First-principles data

| crystal | symmetry | case | lab value | functional | volume [Å³ per atom] |
|---|---|---|---|---|---|
| sphalerite SeZn | - | - | volume 22.55 Å³/atom (diffraction) | PBEsol | 22.4 |
| monoclinic Ag2CdGeSeTe3 | Cm | - | - | r2SCAN | 30.7 |
| tetragonal Ag3RuSc4 | P4/mmm | - | - | r2SCAN | 19.0 |
| tetragonal Ga2Rh | I4/mcm | - | - | PBEsol | 15.6 |
| tetragonal PdV2 | P4/nmm | - | - | r2SCAN-L | 14.0 |
| GdCuO2 | P63/mmc | at 1.5 GPa | - | r2SCAN | 15.8 |
| orthorhombic ordered In0.75Al0.25P0.75As0.25 | Amm2 | biaxial ε_∥ = -1.2%, (010) plane | - | PBEsol | 24.3 |
| GeSi3 | R3m | -0.8% biaxial strain in the (0001) plane | - | PET-OMAD-S (machine-learned potential) | 20.4 |
| CsAg2Cl3 | Immm | - | - | r2SCAN | 28.4 |
| triclinic ordered BaGaTa0.5Nb0.5O5 | P-1 | biaxial ε_∥ = -1.2%, (001) plane | - | PET-OMAD-S (machine-learned potential) | 14.1 |
| monoclinic AlAsSi | Cm | - | - | PBEsol | 22.0 |
| Sr3Al2P4 | C2/c | - | - | MACE-MPA-0 (machine-learned potential) | 25.0 |
| tetragonal CoIn2Sc3 | P4/mmm | biaxial ε_∥ = +1.2%, (110) plane | - | r2SCAN | 20.5 |
| cubic Si7Zr | Fm-3m | - | - | PET-MAD-S 1.6 (machine-learned potential) | 14.8 |
| tetragonal GeIn2S | I-42d | - | - | PET-MAD-S 1.6 (machine-learned potential) | 27.6 |
| monoclinic Cl2SeTeZr | Cm | - | - | vdW-DF3-opt1 | 25.2 |